Simulation summary

| Crystal | Symmetry | System | measured | Functional | Remark | Result |
|---|---|---|---|---|---|---|
| 4H-ZnS | - | +0.5% [0001] uniaxial strain | unstrained ZnS (4H, P63mc): band gap 3.85 eV | HSE06 | - | calculated band gap 3.3 eV |
| La2InGa3Al4 | Amm2 | -0.8% uniaxial strain along [001] | - | HSE12s | - | electronic density of states near the Fermi level (within about 0.2 eV) 0.454 states/eV per atom; ΔE vs. the undeformed cell 0.376 meV per atom; uniaxial stress σ (positive in tension) -0.639 GPa |
| B6AsN5 | P31m | - | - | RPA@r²SCAN | - | formation energy per atom -0.6 eV atom⁻¹ |
| Ca2CuO2I | R-3m | - | - | r²SCAN | - | lowest zone-centre optic mode frequency (negative when imaginary) 68.76 cm-1; isotropic average of the lattice thermal conductivity tensor at room temperature 5.472 W/m-K; κ_ph(300 K) perpendicular to the c axis 6.273 W/m-K; lattice thermal conductivity κ_L along c at room temperature 3.870 W/m-K; Tr(κ_L)/3 at room temperature with zero isotopic mass variance 5.524 W/m-K |
| CoCu8 | I4/mmm | - | - | GGA-PBEsol | without LO-TO splitting | top zone-centre optical mode 244 cm-1 |
| CsRbLi2HfSe4 | P2 | - | - | HSE06 | without LO-TO splitting | top zone-centre optical mode 387 cm-1 |
| MoFe2Al | Fm-3m | - | - | r²SCAN | not the ground state; doubtful | electronic density of states near the Fermi level (within about 0.2 eV) 1.005 states/eV per atom; Fermi-surface average of v_F 2.471 10⁵ m/s; spin polarisation near the Fermi level -56.68 %; maximum site-projected spin moment 2.165 Bohr magnetons |
| Ru2TiMoSi4 | Pm | - | - | HSE06 | - | calculated band gap 0.0 eV |
| Li2SiSe3 | Cc | - | - | GGA-PBEsol | - | atomic volume 22 Å³ per atom |
| NaCdPO4 | I-4 | under biaxial strain of +1.5% in the (100) plane | - | GGA-PBEsol | - | ΔE vs. the undeformed cell 1.478 meV per atom; mean in-plane stress σ_∥ (positive = tensile) 1.013 GPa |
| Au2AlAsS4 | P1 | - | - | MACE-MPA-0+D3(BJ) (machine-learned potential) | - | atomic volume 22 Å³ per atom |
| K6OTe2 | Fm-3m | - | - | DD-RSH-CAM | - | calculated band gap 2.7 eV |
| MoNi3Al2 | P4/mmm | - | - | GGA-PBEsol | - | formation energy per atom -0.4 eV atom⁻¹ |
| W6AlSi | Pm-3 | - | - | LDA (VWN) | - | electronic density of states near the Fermi level (within about 0.2 eV) 0.447 states/eV per atom |
| CsCaLaI6 | P312 | - | - | GGA-PBEsol | doubtful: two programs disagree under PBEsol | hole effective mass m_h* harmonically averaged over directions 1.367 m_e |
| Pb2Sn2Se2TeS | Cm | - | - | r²SCAN0 | - | calculated lowest direct band-gap energy E_dir 1.468 eV |
| MgTiN2 | Pmmn | - | - | EV93 | - | calculated lowest direct band-gap energy E_dir 1.038 eV |
| Pb2CdSSe2 | Imm2 | - | - | mBEEF | doubtful | hole effective mass m_h* harmonically averaged over directions 0.323 m_e |
| LiTiIrSn | F-43m | - | - | r²SCAN | - | ε_s 31 |
| Zn4SeS2Te | Cm | - | - | LDA | doubtful: it includes the strain energy of another functional's geometry | ΔE_mix vs. Cm Zn4S3Te and Cm Zn4Se3Te 8.587 meV per atom |
| Si3C | C2/m | under biaxial strain of +1.5% in the (001) plane | - | LDA | - | calculated band gap 0.0 eV |
| ordered Mg0.5Hg0.5Te | P-4m2 | under biaxial strain of +1% in the (001) plane | - | vdW-DF-cx | - | ΔE vs. the undeformed cell 0.700 meV per atom; mean in-plane stress σ_∥ (positive = tensile) 0.326 GPa |
| LiThNSe | R-3m | - | - | MACE-MPA-0+D3(BJ) (machine-learned potential) | without LO-TO splitting | top zone-centre optical mode 553 cm-1 |
| Na2LaScSeS3 | Pm | - | - | AM05 | - | hole effective mass m_h* harmonically averaged over directions 0.598 m_e |
| Ta2W3CN4 | P-6m2 | - | - | GGA-PBEsol | - | atomic volume 10 Å³ per atom |
| HfHgTe2 | P3m1 | - | - | rSCAN | - | electronic density of states near the Fermi level (within about 0.2 eV) 0.128 states/eV per atom |
| LaAgMg5 | P4/mmm | - | - | r²SCAN | - | formation energy per atom -0.1 eV atom⁻¹ |
| Cu3Au-type Pt3Sn | - | under biaxial strain of -2% in the (001) plane | unstrained Pt3Sn (Pm-3m): volume 16.00 Å³/atom (diffraction) | MS0 | - | atomic volume 16 Å³ per atom |
| 15R-SiC | R3m | +0.8% [11-20] uniaxial strain | - | GGA-PBEsol | - | lowest zone-centre optic mode frequency (negative when imaginary) 160.7 cm-1 |
| Mn3WB8 | Fmmm | - | - | MACE-MPA-0 (machine-learned potential) | - | K_0 189 GPa |
| PbSn4SeTe4 | I4mm | - | - | GGA-PBEsol | - | atomic volume 31 Å³ per atom |
| Cu3Sn2S2 | R-3m | - | - | r²SCAN+D3(BJ) | - | electronic density of states near the Fermi level (within about 0.2 eV) 0.418 states/eV per atom |